RPA predicts that zircon ErVO4 (r2SCAN-optimized structure) has a bulk modulus of 146 GPa. In experiments on ErVO4 (I41/amd), the bulk modulus is 134 GPa (single crystal, single-crystal XRD in helium).